{"compound": "SnGeSi₂O₈", "space_group": "Imm2, No. 44", "method": "rSCAN", "directional harmonic mean hole mass ⟨1/mh*⟩⁻¹ [m0]": 1.355}
{"compound": "TaWMo₄P₆", "space_group": "Pmm2, No. 25", "method": "LAK", "D(E) averaged from about 0.4 eV below to about 0.4 eV above EF [states/eV per atom]": 0.372}
{"compound": "elpasolite Cs₂AgBiBr₆", "system": "-1.5% uniaxial strain along [111]", "experiment": "unstrained Cs2AgBiBr6 (cubic double perovskite, Fm-3m): band gap 2.22 eV (powder, UV-Vis absorption)", "method": "PBEsol", "calculated Eg [eV]": 1.06}
{"compound": "SnO₂", "space_group": "P6₂22, No. 180", "experiment": "SnO2 (rutile, P42/mnm): electron mass 0.24 m_e", "method": "MS2", "me* [m0]": 0.35}
{"compound": "CaZn3O4", "space_group": "Amm2", "method": "SevenNet-l3i5 (machine-learned potential)", "bulk modulus B [GPa]": 99}
{"compound": "WMoN₂", "space_group": "P6̄m2, No. 187", "system": "+1.2% biaxial strain in the (0001) plane", "method": "PBEsol", "mean atomic volume [Å3/atom]": 10.0}
{"compound": "MgCo7O8", "space_group": "P3m1", "method": "PBEsol+U", "remark": "not the ground state", "net spin moment [Bohr magnetons per atom]": 1.31}
{"compound": "ZrN", "space_group": "F-43m", "method": "PW91", "remark": "without LO-TO splitting", "maximum zone-center phonon frequency (no LO-TO splitting) [cm-1]": 464}
{"compound": "AgCu₃OS", "space_group": "R3m, No. 160", "method": "MACE-MPA-0 (machine-learned potential)", "remark": "doubtful: it relaxed to a cell whose proportions differ from the given one's by over 8%", "VRH shear modulus G [GPa]": 3.51, "VRH-averaged elastic modulus E [GPa]": 10.27, "second-order elastic constant C11 [GPa]": 51.61, "second-order elastic constant C12 [GPa]": 45.00, "second-order elastic constant C13 [GPa]": 62.98, "second-order elastic constant C33 [GPa]": 89.87}
{"compound": "WMoSi", "space_group": "P3m1", "method": "PET-OMat-S (machine-learned potential)", "ΔHf [eV per atom]": 0.18}
{"compound": "ScInGa₂O₆", "space_group": "R3, No. 146", "method": "LDA", "remark": "doubtful", "directional harmonic mean hole mass ⟨1/mh*⟩⁻¹ [m0]": 1.901}
{"compound": "Pb2ZrTiO6", "space_group": "R3m", "system": "+0.8% biaxial strain in the (0001) plane", "method": "PBEsol", "lattice parameter a [Å]": 5.753, "c-axis length [Å]": 14.08, "D_calc [g/cm^3]": 8.019, "mean nearest-neighbor separation [Å]": 2.060, "distance from oxygen to the closest atom in its first coordination shell [Å]": 1.895, "longest O bond length in the first coordination shell [Å]": 2.072}